Computed values

## Na2 O7 Ti3 [P2_1/m], on the r2SCAN structure
G0W0 and the Bethe-Salpeter equation, for the lowest exciton, which may be dark or indirect results
calculated Eg,opt: 3.93 eV
experimental value: optical gap = 3.7 eV (pristine, undoped, UV-vis diffuse reflectance)

## AgSbO3 [Fd-3m], on the r2SCAN structure
G0W0 and the Wannier-Mott model, for the lowest exciton, which may be dark or indirect results
remark: with the binding by the Wannier–Mott model
calculated Eg,opt: 2.53 eV
experimental value: band gap = 2.3 eV (powder, spectroscopic ellipsometry)

## As1 Cu4 K1 S4 [P2_1], on the r2SCAN structure
G0W0 and the Wannier-Mott model, for the lowest exciton, which may be dark or indirect results
remark: with the binding by the Wannier–Mott model
calculated Eg,opt: 2.14 eV

## CoP2 [P21/c], on the r2SCAN structure
G0W0 and the Wannier-Mott model, for the lowest exciton, which may be dark or indirect results
remark: with the binding by the Wannier–Mott model
calculated Eg,opt: 0.79 eV
experimental value: band gap = 0.34 eV (powder, temperature dependence of resistivity)

## IrSb3 [Im-3], on the r2SCAN structure
G0W0 and the Wannier-Mott model, for the lowest exciton, which may be dark or indirect results
remark: with the binding by the Wannier–Mott model
calculated Eg,opt: 0.51 eV

## chalcopyrite CuGaSe2, on the r2SCAN structure
G0W0 and the Wannier-Mott model, for the lowest exciton, which may be dark or indirect results
remark: with the binding by the Wannier–Mott model
calculated Eg,opt: 1.33 eV
experimental value: band gap = 1.7 eV (chalcopyrite, 298 K)

## As2 Pt1 [Pa-3], on the r2SCAN structure
G0W0 and the Wannier-Mott model, for the lowest exciton, which may be dark or indirect results
remark: estimated for the indirect exciton, with the direct one at 1.23 eV, and with the binding by the Wannier–Mott model
calculated Eg,opt: 0.48 eV
experimental value: band gap = 0.8 eV (polycrystal, thermal gap, approximate, sintered sample, from 700-1000 K data, resistivity vs temperature)

## spinel ZnCo2O4, on the r2SCAN+U structure
G0W0 and the Bethe-Salpeter equation, for the lowest exciton, which may be dark or indirect results
calculated Eg,opt: 1.70 eV
experimental value: ZnCo2O4 (Fd-3m): optical gap = 2.26 eV (film, optical transmission)